Simulation summary

## SrCaCo2O4 [I4/mmm], +1.5% biaxial strain in the (110) plane
MACE-MPA-0 (machine-learned potential) results
strain energy: 2.233 meV/atom
mean in-plane stress (negative in compression): 1.739 GPa

## Fe₂CoPt₃Ni₂ [Pmm2, orthorhombic]
GGA-PBEsol results
a: 3.707 Å
b-axis lattice constant: 3.719 Å
c-axis lattice parameter: 7.299 Å
D_calc: 14.41 g/cm³
mean NN distance: 2.581 Å
min. Pt–1NN distance: 2.568 Å

## Ta₅VN₆ [Cm, monoclinic]
r²SCAN results
ΔEf: -1.31 eV atom⁻¹

## tetragonal LiBO₂, uniaxial [001] strain of -0.5%
GGA-PBE results
computed band gap Eg: 7.38 eV
observed: unstrained LiBO2 (P21/c): optical gap = 7.56 eV (vacuum-UV transmission cutoff)

## L12 Ni₃Ge [Pm3̄m, cubic]
MACE-MPA-0 (machine-learned potential) results
atomic volume: 11.4 Å3/atom

## WReO₆ [P4/mmm, tetragonal]
PET-OMAD-S (machine-learned potential) results
atomic volume: 13.5 Å3/atom

## ScCl₃ [R3̄, rhombohedral], +4.5% equibiaxial strain in (0001)
GW (G0W0@PBE) results
computed minimum direct band gap: 6.763 eV

## KNa2Cl3 [Immm], +1% uniaxial strain along [100]
HSEsol results
computed band gap Eg: 6.26 eV

## Nb₄CN₃ [Pmm2, orthorhombic], sheared by +1.12% between the [100] and [001] axes
GGA-PBE results
computed band gap Eg: 0.00 eV

## H₄MnO₂Br₂ [C2/m, monoclinic]
LDA+U results
remark: not the ground state
max. atomic spin moment ms: 4.489 μ_B

## fluorite-type SrCl2 [Fm-3m], started as Pbcn
GGA-PBEsol results
low-frequency dielectric constant: 7.8
observed: static permittivity = 9.19 (298 K)

## Ag₂PbPAs [P4mm, tetragonal]
WC results
remark: doubtful
density of electronic states g(E) within roughly 0.2 eV on either side of the Fermi level: 0.434 states/eV per atom

## B₂AlP₂As [P3m1, trigonal]
MACE-MPA-0 (machine-learned potential) results
ΔEf: -0.14 eV atom⁻¹

## Na₃H₆TaO₇ [R3, rhombohedral], +2.4% equibiaxial strain in (0001)
GGA-PBE results
strain energy: 2.050 meV/atom
mean in-plane stress (negative in compression): 1.500 GPa

## YTaSe₂Te₂ [P6̄m2, hexagonal]
PBE+D3(BJ) results
atomic volume: 26.2 Å3/atom

## ordered NbAs₀.₂₅P₀.₇₅ [C2, monoclinic], [010] axis strained by +3%, remaining dimensions unchanged
GGA-PBEsol results
strain energy: 10.97 meV/atom
uniaxial stress (tension positive): 7.465 GPa

## ordered Mg₀.₅Zn₀.₅O [P3m1, trigonal]
LDA results
computed minimum direct band gap: 1.820 eV
observed: Mg0.5Zn0.5O (alloy, P63mc): band gap = 4.5 eV (film)

## Hf₄S₃Te₃Se₂, 2D sheet, biaxial strain ε∥ = +2%
HSE06 results
computed band gap Eg: 0.55 eV

## In₃Al₂P₂Sb₃ [Imm2, orthorhombic]
PET-OMAD-S (machine-learned potential) results
G_Hill: 22.77 GPa
Young's modulus (Voigt–Reuss–Hill average): 59.91 GPa
VRH Poisson's ratio: 0.315
calculated Vickers hardness (empirical relation): 3.439 GPa
polycrystalline P-wave velocity: 4.172 km/s
vt (polycrystal): 2.167 km/s

## FeCrF₅ [P1̄, triclinic]
PBE+U results
max. atomic spin moment ms: 3.790 μ_B

## HfZrTi₂O₈ [C222, orthorhombic], -2% equibiaxial strain in (100)
GLLB-SC results
computed band gap Eg: 4.32 eV

## InAlSe₃ [Cm, monoclinic]
PBE+D3(BJ) results
atomic volume: 23.9 Å3/atom

## GeC [P6̄m2, hexagonal]
GGA-PBE results
density of electronic states g(E) within roughly 0.2 eV on either side of the Fermi level: 0.389 states/eV per atom
average Fermi velocity: 9.893 10⁵ m/s
energy relative to the Pm phase: 814.9 meV/atom

## BaCa₄V₅O₁₅ [P1, triclinic]
r²SCAN results
magnetization M: 0.11 Bohr magnetons per atom